DFT results

| crystal | symmetry | case | functional | remark | result | measured |
|---|---|---|---|---|---|---|
| Ir2Si | P-62m | - | HSE06 hybrid DFT | - | volume 14 A^3/atom | - |
| AgNi2VS4 | P-42m | +2.4% uniaxial strain along [110] | r2SCAN meta-GGA | - | lowest q = 0 optical phonon frequency ν_opt (minus sign if imaginary) 56.16 cm⁻¹ | - |
| rhombohedral bismuth telluride | R-3m | +3% uniaxial deformation along [11-20] | DFT-LDA | without LO-TO splitting | highest Γ-point phonon frequency 138 cm⁻¹ | unstrained Bi2Te3 (tetradymite, R-3m): highest zone-centre phonon = 134 cm⁻¹ (Raman spectroscopy) |
| MgSiP2O8 | C2/m | - | DFT (PBEsol) | - | me* 0.47 m_e | - |
| Mg2Zn3Se5 | R3m | - | SCAN | - | theoretical E_gap 2.0 eV | - |
| Mg₂CdHgTe₄ | P3m1 | +2% (0001) biaxial strain, out-of-plane dimension fixed | r2SCAN meta-GGA | - | E_strained − E_unstrained 7.459 meV atom⁻¹; mean in-plane stress (negative in compression) 1.654 GPa | - |
| IrRu₃ | P6₃/mmc | - | AM05 | - | volume 13 A^3/atom | - |
| antiperovskite Ti₃InN | - | biaxial ε∥ = -1%, (001) plane | r2SCAN+D3(BJ)-ATM+SOC | - | theoretical E_gap 0.0 eV | - |
| Pd3In | Pm-3m | +1.6% uniaxial strain along [110] | r2SCAN meta-GGA | - | volume 16 A^3/atom | - |
| CaAl₂Te₄ | I422 | - | DFT (PBEsol) | - | lowest q = 0 optical phonon frequency ν_opt (minus sign if imaginary) 48.77 cm⁻¹; average κL at room temperature 1.351 W m⁻¹ K⁻¹; κ_lat ⊥ c at room temperature 0.786 W m⁻¹ K⁻¹; κL along the c axis at room temperature 2.482 W m⁻¹ K⁻¹; average κL at room temperature (isotopically pure) 1.363 W m⁻¹ K⁻¹ | - |
| fluorite-type strontium chloride | Fm-3m | - | v2-sregTM | - | theoretical E_gap 5.4 eV | band gap = 7.5 eV (Cl K and L2) |
| Ag₂BiGaO₄ | P-3m1 | - | DFT (PBEsol) | - | K0 110 GPa | - |
| YScAlN3 | P3m1 | +0.8% uniaxial strain along [1-100] | DFT (PBEsol) | - | E_strained − E_unstrained 0.587 meV atom⁻¹; uniaxial stress (tension positive) 2.212 GPa | - |
| Ga₄PSb₃ | Cm | -2.4% (001) biaxial strain, out-of-plane dimension fixed | r2SCAN meta-GGA | - | lowest q = 0 optical phonon frequency ν_opt (minus sign if imaginary) 36.70 cm⁻¹ | - |
| InAl₃P₂Bi₂ | Amm2 | - | optB88-vdW | - | volume 28 A^3/atom | - |
| RbCdClBr₂ | P2₁/m | biaxial ε∥ = +1.5%, (001) plane | r2SCAN meta-GGA | - | static dielectric constant 9 | - |